DFT results

Experiment gives YTaO4 (C2/c) at ambient pressure a band gap of 5.0 eV (transmittance).
Task: estimate the HSE06@PBE result for YTaO4 (P-4m2) (at 3 GPa).
Answer: calculated smallest direct gap 4.726 eV